| Formula | Space group | System | Theory | Remark | Result | observed |
|---|---|---|---|---|---|---|
| Ag2CdSnS4 | Ama2 | - | DFT-r2SCAN | - | formation energy from the elements -0.45 eV atom⁻¹ | Ag2CdSnS4 (phase not stated): formation enthalpy = -0.4966 eV/atom (298 K) |
| LiCd3Ta2Pd18 | I4mm | - | DFT-PBEsol | - | density of electronic states g(E) within roughly 0.4 eV on either side of the Fermi level 0.732 states/eV per atom | - |
| Zr3Ti5Si8 | Pm | - | WC | - | mean atomic volume 15.7 Å³/atom | - |
| C10H6I2N2O4 | P-1 | - | HSE06+D3 | - | mean atomic volume 13.8 Å³/atom | - |
| Hf2Pt3Cu3 | Pmmm | - | DFT-r2SCAN | - | distance from Pt to its farthest first-shell neighbor 2.822 angstrom | - |
| Hf4InSn | Cmmm | - | DFT-PBEsol | - | formation energy from the elements -0.27 eV atom⁻¹ | - |
| Al2PbZrO6 | R3 | R3 configuration, 54% heteroatomic pairs | DFT-HSE06 | doubtful: it includes the strain energy of another functional's geometry | total energy minus that of the R3 configuration in which 100% of pairs are unlike 15.35 meV/atom | - |
| Ti2V3N5 | P-6m2 | - | DFT-PBEsol | - | mean atomic volume 8.8 Å³/atom | - |
| Zn5Al2 | I4/mmm | pressurized to 2.5 GPa | DFT-HSE06 | - | theoretical bandgap 0.00 eV | - |
| MgCdZn4Se6 | P3m1 | uniaxial ε_[1-100] = -2.25%, ε⊥ = 0 | r²SCANh | - | theoretical direct band gap 2.043 eV | - |
| ordered WSTe0.5Se0.5 | Imm2 | - | PET-MAD-S 1.6 (machine-learned potential) | - | mean atomic volume 20.9 Å³/atom | - |
| Ca2OsBiO6 | R-3 | - | DFT-PBEsol | doubtful: the cell isn't fully relaxed | magnetic moment per atom 0.29 μB/atom | - |
| Ca4TiSiO8 | Cmmm | - | mBEEF | - | mean atomic volume 11.6 Å³/atom | - |
| monoclinic Gd2O3 | C2/m | - | DFT-HSE06 | - | theoretical bandgap 5.13 eV | optical gap = 5.1 eV (roughly, at an unstated temperature, by electron energy-loss spectroscopy, on a thinned polycrystal) |
| TlMgSbBr6 | P-31m | - | DFT-PBEsol | doubtful: it relaxed to a cell whose proportions differ from the given one's by over 8% | mean atomic volume 34.6 Å³/atom | - |
| Al3S4 | Fd-3m | - | DFT-PBEsol | without LO-TO splitting | highest-frequency Γ mode without LO–TO splitting 397 cm-1 | - |